Simulation summary

Within PBE, WCrCN (I-4m2) (at 2 GPa) is found to have a density of states within about 0.2 eV of the Fermi level of 0.606 states/eV per atom, a spin polarisation near the Fermi level of 20.79 % and a largest spin moment on one atom of 2.211 μB.
olivine lithium iron arsenate (Pnma) was studied in PET-OMat-S (machine-learned potential) (remark: not the ground state), where its bulk modulus equals 78 GPa.
CaCu3Os4O12 (Im-3) was studied in PBEsol, where its net moment equals 0.0 μB per atom.
Hf2AlKO6 (Amm2) was studied in PBE, where its hole mass (harmonic mean over directions) equals 1.984 m_e.
GdNa3Br6 (R3) (+0.75% strain applied along the [0001] axis) was studied in PBE, where its net moment equals 0.7 μB per atom.
Within PBE, InSc7N8 (R-3m) (+2.25% shear, axes [0001] and [1-100]) is found to have a mean distance to the nearest neighbour of 2.242 Å, a shortest distance from In to its first shell of neighbours of 2.276 Å and a longest distance from In to its first shell of neighbours of 2.349 Å.
Within HSE06@PBE, GaRbF4 (I-4m2) (lattice parameters set to CsGaF4 values) is found to have a calculated band gap of 7.9 eV.
Within r²SCAN, InAuLi2 (F-43m) (at 5 GPa) is found to have a volume of 16 Å³ per atom. Measurements on InAuLi2 (F-43m) at ambient pressure find a volume of 16.90 Å³/atom (diffraction).
Within PBEsol, ZnCdMg2O4 (Pm) (+1.6% equibiaxial strain in (001), other strain components zero) is found to have an energy relative to the unstrained cell of 4.772 meV/atom and a mean in-plane stress, positive in tension of 3.885 GPa.
Within r²SCAN, TiZr2HfN4 (Pmm2) (-3% equibiaxial strain in (001)) is found to have a longest distance from Ti to its first shell of neighbours of 2.199 Å and a strain normal to the (001) plane of 2.201 %.
Within PET-OMat-S+D3(BJ) (machine-learned potential), bromide of Millon's base (Hg2NBr) (R3m) (at 4 GPa) is found to have a volume of 22 Å³ per atom.
Cu3Au-type PtNi3 was studied in PBE, where its lowest optical phonon at the zone centre (negative if imaginary) equals 149.6 cm⁻¹.
GeBiSbTe4 (C2/m) (-1.6% equibiaxial strain in (001)) was studied in PBEsol, where its energy relative to the unstrained cell equals 3.741 meV/atom and its mean in-plane stress, positive in tension equals -1.015 GPa.
Within PBE+D3(BJ), Sn2RbPCl6 (P4/mmm) (-2.4% equibiaxial strain in (100)) is found to have a density of states within about 0.2 eV of the Fermi level of 1.399 states/eV per atom.
Within r²SCAN, lead zirconate (PbZrO3) (Amm2) (+1.6% equibiaxial strain in (010), other strain components zero) (remark: doubtful) is found to have an energy relative to the unstrained cell of 6.160 meV/atom.
beta-cesium chromium trichloride was studied in MACE-MPA-0 (machine-learned potential) (remark: not the ground state), where its volume equals 30 Å³ per atom. In experiments on CsCrCl3 (P63mc), the volume is 28.38 Å³/atom (diffraction).
Within SevenNet-l3i5 (machine-learned potential), Hf3Sr2BaO9 (P-3m1) is found to have an energy of formation of -3.4 eV per atom.
A15 SnV3 was studied in r²SCAN, where its density of states within about 0.2 eV of the Fermi level equals 1.296 states/eV per atom.
Within PBE, Pt3FeCo4 (I4/mmm) (+1% equibiaxial strain in (001)) is found to have a volume of 13 Å³ per atom.
wurtzite aluminum phosphide was studied in PBEsol, where its calculated smallest direct gap equals 2.331 eV. Measurements on AlP (cubic, F-43m) find a smallest direct gap of 3.6 eV (4.2 K, at Γ point).
Within PBE, W2Zr (Fd-3m) (+0.75% equibiaxial strain in (001)) is found to have a density of states within about 0.2 eV of the Fermi level of 0.471 states/eV per atom, an energy relative to the unstrained cell of 1.874 meV/atom and a mean in-plane stress, positive in tension of 2.256 GPa.
Within PBE, Al4P3N (Amm2) is found to have a bulk modulus of 93 GPa.
SnGeSe4 (P-421m) was studied in PBE (remark: without LO-TO splitting), where its top optical phonon equals 194 cm⁻¹.
CdAl2SnO6 (P-6m2) (at 9 GPa) was studied in r²SCAN, where its density of states within about 0.2 eV of the Fermi level equals 0.098 states/eV per atom.
Within PBE, wurtzite ZnSe (P63mc) is found to have a volume of 24 Å³ per atom. In the lab, it shows a volume of 22.39 Å³/atom (diffraction).
Within PBEsol, a sheet of WS2 (+1% biaxial strain in its plane) is found to have a mean distance to the nearest neighbour of 2.406 Å, a height between the outermost atoms of 3.114 Å, a shortest distance from S to its first shell of neighbours of 2.406 Å and a longest distance from S to its first shell of neighbours of 2.406 Å.
A sheet of tantalum diselenide (TaSe2) was studied in PBE, where its lattice constant a equals 3.473 Å, its mean distance to the nearest neighbour equals 2.614 Å, its height between the outermost atoms equals 3.354 Å, its shortest distance from Se to its first shell of neighbours equals 2.614 Å and its longest distance from Se to its first shell of neighbours equals 2.614 Å.
MoWNb2O8 (C2/m) was studied in PBE, where its net moment equals 0.1 μB per atom.
Pb2SSe (Pmm2) was studied in PBE, where its density equals 7.566 g/cm³, its mean distance to the nearest neighbour equals 2.970 Å, its lattice constant a equals 4.317 Å, its lattice constant b equals 6.133 Å, its lattice constant c equals 4.355 Å and its shortest distance from Pb to another atom equals 2.909 Å.
Within MACE-MPA-0 (machine-learned potential), iron arsenide (FeAs) (P63/mmc) (lattice parameters set to FeSb values) is found to have a lowest optical phonon at the zone centre (negative if imaginary) of 53.92 cm⁻¹.
Ga5InN6 (Cm) (+1% strain applied along the [100] axis) was studied in MACE-MPA-0 (machine-learned potential), where its volume equals 12 Å³ per atom.
Within SevenNet-0 (machine-learned potential), TiHfPb2O6 (P4mm) is found to have a volume of 14 Å³ per atom.